MgGeN2 (magnesium germanium nitride) (#156) | PBEsol | lattice constant a 3.209 Å | lattice constant c 5.369 Å
WMoSe2Te2 (P3m1) | rev-vdW-DF2 | lattice constant a 3.418 Å | lattice constant c 13.52 Å
Sn2AsI (R-3m) | LDA | lattice constant a 4.236 Å | lattice constant c 22.18 Å | density 6.350 g/cm³ | mean distance to the nearest neighbour 2.969 Å | shortest distance between two atoms 2.858 Å
tetragonal tungsten disilicide (#139), biaxially strained by -2.4% in the (001) plane | PBE | lattice constant a 3.152 Å | lattice constant c 7.944 Å [lab value: unstrained WSi2 (tetragonal MoSi2-type, I4/mmm): a = 3.214, c = 7.831 Å (powder X-ray diffraction)]